CdI2-type hafnium disulfide, -0.75% isotropic strain within the (0001) plane
functional: rev-vdW-DF2
remark: without LO-TO splitting
highest zone-center phonon: 332 cm-1
measured: unstrained HfS2 (P-3m1): highest zone-centre phonon = 336 cm⁻¹ (single crystal, Raman scattering)